First-principles data

Sn7Ru3 (space group Im-3m) was studied in r²SCAN, where its volume equals 20.7 Å³ per atom. As measured, Sn7Ru3 (Im-3m) has a volume of 20.46 Å³/atom (293 K, diffraction).

Within r²SCAN, In2Zr3N (space group P4132) is found to have a volume of 18.3 Å³ per atom.

Cd4YBa (space group P6/mmm) was studied in r²SCAN, where its volume equals 29.2 Å³ per atom.

Within r²SCAN, NaKTe (space group Pnma) is found to have a volume of 34.0 Å³ per atom. In experiments on NaKTe (Pnma), the volume is 33.78 Å³/atom (diffraction).

Within r2SCAN+rVV10, CeAsO4F (space group Pnma) is found to have a volume of 14.6 Å³ per atom. Experimentally, it has a volume of 14.33 Å³/atom (120 K, diffraction).

Within r2SCAN+rVV10, Tb5Te7 (space group C2/m) is found to have a volume of 32.0 Å³ per atom.

Within r2SCAN+rVV10, RbPbAsO4 (space group Pnma) is found to have a volume of 16.8 Å³ per atom.

Within optB86b-vdW, otavite (cadmium(II) carbonate) is found to have a volume of 11.6 Å³ per atom. Measurements on it find a volume of 11.39 Å³/atom (diffraction).

IrAlSe4 (space group P2/m) (spin-restricted) was studied in r2SCAN+rVV10, where its volume equals 20.9 Å³ per atom.

Within r²SCAN, Al7Cu16Er6 (space group Fm-3m) is found to have a volume of 15.5 Å³ per atom.

Within r2SCAN+U, La2Cu2MgO6 (space group I4/mmm) is found to have a volume of 12.2 Å³ per atom.

Al2InP3 (space group Cmc21) was studied in HSE06, where its volume equals 22.1 Å³ per atom.

Ba4O3 (space group R-3m) was studied in r2SCAN+rVV10, where its volume equals 25.8 Å³ per atom.

SnCaP (space group P4/nmm) was studied in r2SCAN+rVV10, where its volume equals 25.4 Å³ per atom.

Within r2SCAN+rVV10, AlB2-type CaSi2 (space group P6/mmm) is found to have a volume of 20.1 Å³ per atom. Experiment gives CaSi2 (P-3m1) a volume of 22.25 Å³/atom (diffraction).

Within r²SCAN, SnAuK (space group I4/mmm) is found to have a volume of 30.2 Å³ per atom.

Within r2SCAN+U, ULi3O4 (space group I4/mmm) is found to have a volume of 10.5 Å³ per atom.

ThSbSe (space group P4/nmm) was studied in r2SCAN+rVV10, where its volume equals 26.7 Å³ per atom.

Within r²SCAN, Sc3S2 (space group R-3m) is found to have a volume of 19.6 Å³ per atom.

double perovskite calcium magnesium tungstate was studied in HSE06, where its volume equals 11.6 Å³ per atom. Measurements on it find a volume of 11.60 Å³/atom (293 K, diffraction).

Bi4Te5S (space group Cm) was studied in r2SCAN+rVV10, where its volume equals 33.6 Å³ per atom.

Within r²SCAN, GaYO3 (space group R-3) is found to have a volume of 11.9 Å³ per atom.

AuCuTe3 (space group C2/c) was studied in r²SCAN, where its volume equals 28.6 Å³ per atom.

Within r²SCAN, Ni3MgP2 (space group C2/m) is found to have a volume of 12.4 Å³ per atom.